DFT results

compound & symmetry & case & functional & atomic volume [A^3/atom] & experiment \\
\hline
Ba1 Pt1 Sr1 & P4/nmm, tetragonal & - & DFT-LDA & 32 & - \\
CaFe2C2 & I4/mmm & at 2 GPa & DFT (r2SCAN) & 12 & - \\
CoIrAl2Cu2 & C2/m & - & DFT (PBEsol) & 12 & - \\
XeC2O4F2 & C2/m & - & HSE06+D3(BJ) & 18 & - \\
K2BiRuO6 & Fm-3m & - & DFT (r2SCAN) & 15 & - \\
Cu1 Mo1 Ti6 & Pmmm, orthorhombic & - & DFT (r2SCAN) & 16 & - \\
Al1 Ca1 Pt2 & P4/mmm, tetragonal & - & DFT (PBEsol) & 17 & - \\
In1 N3 Sc1 Y1 & Imm2, orthorhombic & - & PET-OMat-S (machine-learned potential) & 13 & - \\
Co1 Fe6 Mn1 Ni6 Pt2 & Cm, monoclinic & - & PET-OMat-S (machine-learned potential) & 12 & - \\
Bi1 Br1 Ca1 Se2 & C2/m, monoclinic & +0.75% biaxial strain in the (001) plane & DFT (r2SCAN) & 31 & - \\
Rh1 Ti1 & P4/mmm, tetragonal & -3% uniaxial strain along [001] & DFT (r2SCAN) & 15 & unstrained Rh1 Ti1 (P4/mmm): volume = 14.60 Å³/atom (diffraction) \\
In4N2AsSb & Pmm2 & - & DFT-LDA & 22 & - \\
L12 AuCu₃ & - & - & DFT (r2SCAN) & 13 & volume = 13.08 Å³/atom (diffraction) \\
Cu1 Ge2 Mg4 Pd1 & P6̄m2, hexagonal & -1% uniaxial strain along [1-100] & PET-MAD-S 1.6 (machine-learned potential) & 18 & - \\
Cu2 Ge1 S2 Te1 & Imm2, orthorhombic & - & DFT (r2SCAN) & 21 & - \\
Nb6MnMg & Pm-3 & -1.6% uniaxial strain along [111] & DFT (PBEsol) & 17 & - \\